When ZrTiAs2 (P-6m2) is calculated with r²SCAN+rVV10, the formation energy is -1.20 eV per atom.

When Y3HfO (Pm-3m) is calculated with SevenNet-l3i5 (machine-learned potential), the formation energy is -1.06 eV per atom.

We ran PET-OMAD-S (machine-learned potential) on VScB4 (P6/mmm, no. 191) and found that its elastic constant C44 is 216.4 GPa, its νH is 0.125, its longitudinal wave velocity of the polycrystalline aggregate is 10.62 km/s, its transverse wave speed cT in a polycrystalline solid is 6.953 km/s and its elastic Debye temperature θD is 1106 K.

We ran HSE06+D3 on InClBr2 (Cm, no. 8) and found that its average volume per atom is 31.0 Å³/atom.

We ran r2SCAN meta-GGA on GdNaSe2 (R-3m, no. 166) and found that its net magnetic moment μ is 1.75 μB per atom.

In the lab, unstrained MgTe (F-43m) shows a band gap of 3.6 eV. When zinc blende magnesium telluride (+2.4% [110] uniaxial strain) is calculated with LC-ωPBE, the calculated Eg (direct) is 7.758 eV.

When Y3Sb2S (P-3m1, no. 164) is calculated with MACE-MPA-0 (machine-learned potential), the average volume per atom is 27.0 Å³/atom.

As measured, ZrN (Fm-3m) has a formation enthalpy of -365.3 kJ/mol (298 K, NIST-JANAF thermochemical tables). We ran r2SCAN meta-GGA on ZrN (P-62m) and found that its formation energy is -1.63 eV per atom.

When Ga2In2STe3 (P3m1, no. 156) (-1.5% (0001) biaxial strain) is calculated with rVV10, the average volume per atom is 31.3 Å³/atom.

We ran r2SCAN meta-GGA on PtRh2LaB (P4/mmm, no. 123) and found that its electronic density of states near the Fermi level (within about 0.4 eV) is 0.211 states/eV per atom.

We ran DFT (PBEsol) on BaSr5S2Se4 (C2/m) (remark: doubtful) and found that its CBM effective mass is 0.39 mₑ.

We ran mBJ on Mg2ZnO3 (Immm) (at 8 GPa) and found that its calculated E_gap is 4.95 eV.

We ran HSE06 hybrid DFT on Hg6SeTe5 (P3m1) (on the lattice of Cd6SeTe5) and found that its calculated E_gap is 0.00 eV.

When C3Si5 (I-42m, no. 121) is calculated with HISS, the maximum zone-centre vibrational frequency of the computational cell is 777.3 1/cm.

When Zr2Co2BiSb (P-4m2) (1 + 1 superlattice) is calculated with r2SCAN meta-GGA, the density is 9.125 g/cc, the average nearest-neighbour interatomic distance is 2.644 angstrom, the unit cell dimension a is 4.330 angstrom, the unit-cell edge length c is 6.125 angstrom, the average distance d_avg from Bi to the 4 nearest atoms is 2.675 angstrom and the average distance d_avg from Sb to the 4 nearest atoms is 2.629 angstrom.

When ordered Hf0.5Ti0.5Se2 (P2/m, no. 10) (+1% (100) biaxial strain) is calculated with r²SCAN+D3(BJ), the unit cell dimension a is 6.080 angstrom, the unit-cell parameter b is 3.690 angstrom, the unit-cell edge length c is 6.390 angstrom, the density is 6.281 g/cc, the average nearest-neighbour interatomic distance is 2.593 angstrom and the smallest first-neighbour distance of titanium is 2.581 angstrom.

When alpha-titanium (sheared by +3.6% between the [0001] and [11-20] axes) is calculated with GFN1-xTB (tight binding), the strain energy Es is 3.410 meV/atom and the shearing stress is 1.657 GPa.

We ran HSE06 hybrid DFT on CuBiTiS4 (Imma) (remark: doubtful) and found that its calculated Eg (direct) is 0.538 eV.

We ran HSE06 hybrid DFT on Ni2HfGe2 (I4/mmm) and found that its formation energy is -0.54 eV per atom.

We ran PET-OMAD-S (machine-learned potential) on GaIn3AsPSb2 (Cm, no. 8) (-0.5% (001) biaxial strain) and found that its average volume per atom is 28.8 Å³/atom.

In the lab, unstrained IrNb3 (Pm-3n) shows a volume of 16.89 Å³/atom (diffraction). When A15 IrNb3 (-0.5% (001) biaxial strain) is calculated with HSE06 hybrid DFT, the average volume per atom is 16.7 Å³/atom.

When OsRuFe2P8 (C2/m) (+2% uniaxial strain along [001], other dimensions held) is calculated with HSE06 hybrid DFT, the calculated E_gap is 1.31 eV.

We ran rev-vdW-DF2 on Cu4LaBa (P6/mmm, no. 191) (lattice parameters set to BaLaZn4 values) and found that its calculated E_gap is 0.00 eV.

When SnInAgTe4 (I-4, no. 82) is calculated with DFT (PBEsol), the elastic constant C13 is 22.18 GPa, the elastic constant C33 is 41.11 GPa, the elastic constant C44 is 20.00 GPa, the νH is 0.276, the longitudinal wave velocity of the polycrystalline aggregate is 2.813 km/s and the transverse wave speed cT in a polycrystalline solid is 1.565 km/s.

We ran r2SCAN meta-GGA on wurtzite GaP (P63mc) (-1.5% biaxial strain in the (11-20) plane) and found that its strain energy Es is 5.842 meV/atom and its mean in-plane normal stress in the tension-positive convention is -3.052 GPa.

When Ag3Pt (Pm-3m, no. 221) (+1% [111] uniaxial strain) is calculated with HSE06 hybrid DFT, the average volume per atom is 16.9 Å³/atom.

When beta-TaNO (P21/c, no. 14) (+1% (001) biaxial strain) is calculated with r2SCAN meta-GGA, the strain energy Es is 3.721 meV/atom and the mean in-plane normal stress in the tension-positive convention is 5.497 GPa.

We ran r2SCAN meta-GGA on AlGaPBi (Cc, no. 9) and found that its average volume per atom is 25.5 Å³/atom.

We ran HSEsol on Ga2Pt2Ba (I4/mmm, no. 139) and found that its calculated E_gap is 0.00 eV.

When Pt2CuAl (P4/mmm) is calculated with DFT (PBEsol), the in-plane ρ0 × λ (⊥ c) is 24.39 10⁻¹⁶ Ω m² and the ρλ product along [001] is 16.51 10⁻¹⁶ Ω m².

We ran PBEsol+DMFT on W2NiCoP4 (P-3m1, no. 164) and found that its largest local d moment surviving at long times in the paramagnet is 0.057 μ_B, its largest instantaneous d-electron local moment is 1.308 μ_B and its QP mass enhancement is 1.119.

When CdSr3C4N8 (R-3m, no. 166) is calculated with PET-OMAD-S (machine-learned potential), the GH is 17.50 GPa, the aggregate Young's modulus Y (VRH) is 48.20 GPa, the elastic constant C11 is 87.42 GPa, the elastic constant C12 is 37.62 GPa, the elastic constant C13 is 53.57 GPa and the elastic constant C33 is 156.9 GPa.